Computed values

1. CeN (Fm-3m): r2SCAN volume 16.4 Å³ per atom [experimental value: volume = 15.73 Å³/atom (diffraction)]
2. copper(II) hexafluorozirconate (I4/m, tetragonal): r²SCAN+rVV10 (remark: the magnetic order is undecided) net magnetic moment 0.00 μB per atom
3. lithium yttrium copper germanide LiY₂CuGe₂ (Pmmn, orthorhombic): r2SCAN volume 19.5 Å³ per atom
4. magnesium cobalt fluoride MgCoF₆ (R3̄, rhombohedral), element: Li: r²SCAN+U calculated band gap once filled with Li 2.50 eV
5. iron iridium oxide FeIrO₃ (R3c, rhombohedral): r2SCAN weak magnetisation μ0M 5.7 mT
6. Lu4Bi3 (I-43d): r²SCAN+rVV10 formation energy -0.72 eV per atom
7. SrSiF6 (Fm-3m): r2SCAN electronic permittivity by r2SCAN 1.74
8. RbCoF4 (P4/mbm): r²SCAN+U volume 15.0 Å³ per atom
9. lead titanium rhenium oxide Pb₂TiReO₆ (I4/m, tetragonal): r2SCAN volume 12.5 Å³ per atom
10. strontium lutetium oxide Sr₃Lu₈O₁₅ (Cm, monoclinic): r2SCAN electronic permittivity by r2SCAN 4.00
11. Li2Ni3F12 (P312): r2SCAN (remark: the magnetic order is undecided) largest atomic moment 1.61 μB, magnetisation 0.14 T, lead of parallel spins over the best other order 0.0 meV per magnetic atom
12. AgZn2BS4 (P-42m): r²SCANh net magnetic moment 0.00 μB per atom